At the HSE06 hybrid DFT level, tetragonal MnS [I-4m2] shows a cell volume per atom of 22.2 Å³/atom. In the lab, MnS (F-43m) shows a volume of 21.95 Å³/atom (diffraction).
At the PET-MAD-S 1.6 (machine-learned potential) level, monoclinic HfZr₂Pd₄As₄ [Pm] (under uniaxial strain of +2.25% in the [001] direction) shows a cell volume per atom of 18.3 Å³/atom.
At the DFT (PBEsol) level, rhombohedral LiSc₂BiO₆ [R3] (under biaxial strain of -0.75% in the (0001) plane) shows a cell volume per atom of 11.8 Å³/atom.
At the SevenNet-l3i5 (machine-learned potential) level, tetragonal FeNi₄Zn₃ [P4/mmm] (under biaxial strain of -1% in the (001) plane) shows a cell volume per atom of 11.9 Å³/atom.
At the r2SCAN meta-GGA level, cubic RhCu₇ [Fm-3m] (under biaxial strain of +1% in the (001) plane) shows a cell volume per atom of 11.9 Å³/atom.
At the r2SCAN meta-GGA level, rhombohedral Au₃NbSeTe₃ [R3m] shows a cell volume per atom of 30.2 Å³/atom.
At the r2SCAN meta-GGA level, tetragonal Na₂MgSnS₄ [I-42m] shows a cell volume per atom of 21.8 Å³/atom.
At the SevenNet-l3i5 (machine-learned potential) level, L-Mg₂NF shows a cell volume per atom of 11.3 Å³/atom. Experiment gives it a volume of 11.00 Å³/atom (diffraction).
At the MACE-MPA-0 (machine-learned potential) level, rhombohedral AlB₃As₄ [R3m] (under uniaxial strain of +3% in the [1-100] direction) shows a cell volume per atom of 16.0 Å³/atom.
At the MACE-MPA-0 (machine-learned potential) level, trigonal Mg₂PbS₃ [P-3m1] shows a cell volume per atom of 20.8 Å³/atom.
According to HSE06 hybrid DFT, rhombohedral LiBrF₆ [R-3m] has a cell volume per atom of 15.5 Å³/atom.
According to DFT (PBEsol), orthorhombic Co₅Ti₆ [Immm] has a cell volume per atom of 13.3 Å³/atom.
According to DFT (PBEsol), rhombohedral EuPtAl₂ [R-3m] has a cell volume per atom of 20.8 Å³/atom.
According to r2SCAN meta-GGA, trigonal AlIn₅P₆ [P31m] has a cell volume per atom of 24.7 Å³/atom.
According to MS-B86bl, D022 VAl₃ [I4/mmm] has a cell volume per atom of 14.8 Å³/atom.
According to r2SCAN meta-GGA, orthorhombic Hf₂TiO₅ [Cmc2₁] (at 4 GPa) has a cell volume per atom of 13.3 Å³/atom.